With r2SCAN+rVV10, we obtain for Fe5Ge2 in No. 12 a maximum local magnetic moment of 2.71 Bohr magnetons, a magnetization of 1.75 T, a spin polarization ratio at the Fermi energy (absolute value) of 39 % and an energetic preference for ferromagnetism over the lowest-lying alternative ordering of 71 meV per magnetic atom.
Calculations on spinel MnRh2O4 with r2SCAN meta-GGA yield a maximum local magnetic moment of 3.93 Bohr magnetons, a magnetization of 0.00 T and an energetic preference for ferromagnetism over the lowest-lying alternative ordering of -17 meV per magnetic atom.
With r2SCAN meta-GGA, we obtain for Ba3Ru2O7 in No. 139 (remark: the magnetic order is undecided) a maximum local magnetic moment of 1.14 Bohr magnetons, a magnetization of 0.28 T, a spin polarization ratio at the Fermi energy (absolute value) of 77 % and an energetic preference for ferromagnetism over the lowest-lying alternative ordering of 1 meV per magnetic atom.
With revTPSS, we obtain for Mn3Ni in No. 139 a maximum local magnetic moment of 2.35 Bohr magnetons, a magnetization of 0.00 T and a spin polarization ratio at the Fermi energy (absolute value) of 0.00 %.
With r2SCAN meta-GGA, we obtain for V5Sb4 in No. 87 a maximum local magnetic moment of 1.86 Bohr magnetons, a magnetization of 0.36 T and a spin polarization ratio at the Fermi energy (absolute value) of 17 %.
Calculations on ScFeP in No. 62 with r2SCAN meta-GGA yield a maximum local magnetic moment of 2.44 Bohr magnetons, a magnetization of 0.54 T, a spin polarization ratio at the Fermi energy (absolute value) of 69 % and an energetic preference for ferromagnetism over the lowest-lying alternative ordering of 48 meV per magnetic atom.
Calculations on Mg6RuO8 in Fm-3m with r2SCAN meta-GGA yield a maximum local magnetic moment of 1.15 Bohr magnetons and a magnetization of 0.00 T.
With r2SCAN+U, we obtain for MnSeO3 in Pnma a maximum local magnetic moment of 4.27 Bohr magnetons, a magnetization of 0.00 T and an energetic preference for ferromagnetism over the lowest-lying alternative ordering of -14 meV per magnetic atom. When it is measured, the ordered moment is 4.64 μB (perovskite, for Mn, 2.6 K, neutron powder diffraction).
Calculations on orthorhombic CuNb2O6 with r2SCAN+U yield a maximum local magnetic moment of 0.74 Bohr magnetons, a magnetization of 0.00 T and an energetic preference for ferromagnetism over the lowest-lying alternative ordering of -3 meV per magnetic atom.
Calculations on Mn2V3O8 in No. 12 with r2SCAN+U yield a maximum local magnetic moment of 4.15 Bohr magnetons, a magnetization of 0.00 T and an energetic preference for ferromagnetism over the lowest-lying alternative ordering of -3 meV per magnetic atom.
Calculations on BaCr2As2 in No. 139 with GGA-PBEsol yield a maximum local magnetic moment of 1.93 Bohr magnetons, a magnetization of 0.00 T, a spin polarization ratio at the Fermi energy (absolute value) of 0.00 % and an energetic preference for ferromagnetism over the lowest-lying alternative ordering of -133 meV per magnetic atom. In the lab, it shows an ordered moment of 1.88 μB (ThCr2Si2 type tetragonal, for Cr, 2 K, powder neutron diffraction).
With r2SCAN meta-GGA, we obtain for FeNiPt2 in P4/mmm a maximum local magnetic moment of 3.48 Bohr magnetons, a magnetization of 1.11 T, a spin polarization ratio at the Fermi energy (absolute value) of 52 % and an energetic preference for ferromagnetism over the lowest-lying alternative ordering of 34.9 meV per magnetic atom.
Calculations on FePd15Sn4 in No. 123 with r2SCAN meta-GGA (remark: the magnetic order is undecided) yield a maximum local magnetic moment of 3.64 Bohr magnetons, a magnetization of 0.18 T, a spin polarization ratio at the Fermi energy (absolute value) of 19 % and an energetic preference for ferromagnetism over the lowest-lying alternative ordering of 2 meV per magnetic atom.
With r2SCAN+U, we obtain for In3VO6 in No. 148 (remark: the magnetic order is undecided) a maximum local magnetic moment of 1.57 Bohr magnetons, a magnetization of 0.19 T and an energetic preference for ferromagnetism over the lowest-lying alternative ordering of 0.4 meV per magnetic atom.
With r2SCAN meta-GGA, we obtain for FePt2 in No. 139 a maximum local magnetic moment of 3.34 Bohr magnetons, a magnetization of 1.05 T, a spin polarization ratio at the Fermi energy (absolute value) of 41 % and an energetic preference for ferromagnetism over the lowest-lying alternative ordering of 13.8 meV per magnetic atom.
With r2SCAN meta-GGA, we obtain for BaCoSbH2 in No. 194 a maximum local magnetic moment of 0.61 Bohr magnetons, a magnetization of 0.00 T, a spin polarization ratio at the Fermi energy (absolute value) of 0.00 % and an energetic preference for ferromagnetism over the lowest-lying alternative ordering of -42 meV per magnetic atom.